Simulation summary

HfS2, sheet, on the lattice of HfSe2; HSE06; computed band gap 2.5 eV
hexagonal ZnTe (P6_3mc, No. 186), uniaxial strain ε = -3% along [0001]; bond-order (force field); lowest optical phonon at the zone centre (negative if imaginary) 61.60 cm⁻¹
HgInAlTe4 (I-4); PBEsol; hole mass (harmonic mean over directions) 0.193 m_e
Na-Mn-Bi compound NaMnBi (P4/nmm, No. 129), under biaxial strain of +1.5% in the (110) plane; PBE; computed band gap 0.4 eV
trigonal Te; r²SCAN+D4; lowest optical phonon at the zone centre (negative if imaginary) 86.97 cm⁻¹
MnP-type NiSi, uniaxial strain ε = -1% along [001]; PBE; longest distance from Ni to its first shell of neighbours 2.693 Å; mean transverse strain 0.298 %
SnCa2GeF8 (P4mm, No. 99), under 4 GPa pressure; LDA; volume 12 Å³/atom
MgPbO2 (P4mm); PBE+D3(BJ); shear modulus (Hill average) 17.56 GPa; Young's modulus (Hill average) 45.57 GPa; elastic constant C11 120.3 GPa; elastic constant C12 93.77 GPa; elastic constant C13 16.56 GPa
Hf2GeO6 (Immm, No. 71); PBE; mean electron mass 0.53 m_e
Ga3InB2P6 (P3m1, No. 156); PET-OMAD-S (machine-learned potential); lowest optical phonon at the zone centre (negative if imaginary) 41.57 cm⁻¹
Ba3Sr3Mn2N6 (P-6), +4.5% biaxial strain in the (0001) plane; revPBE; density of states within about 0.4 eV of the Fermi level 0.427 states/eV per atom; spin polarisation near the Fermi level 62.38 %; largest spin moment on one atom 1.193 μB
Mn-Fe-Pt-Ni compound MnFePtNi9 (P4mm, No. 99), shear strain of +4.5% between the [001] and [110] directions; PBEsol; net moment 1.0 μB/atom
beta-BiI (C2/m), +1% biaxial strain in the (100) plane; rev-vdW-DF2; volume 41 Å³/atom; vs experiment: unstrained BiI (C2/m): volume = 39.78 Å³/atom (diffraction)
titanium niobium vanadium silicide TiNbVSi6 (P2, No. 3); PBE; mean distance from the Ti site to its 10 nearest neighbours 2.663 Å
CuCo2CrO4 (C2/m), -0.5% biaxial strain in the (001) plane; PBEsol; net moment 0.5 μB/atom
orthorhombic Ba2SiO4 (Pnma), at 6 GPa; PBE (remark: doubtful); hole mass (harmonic mean over directions) 2.366 m_e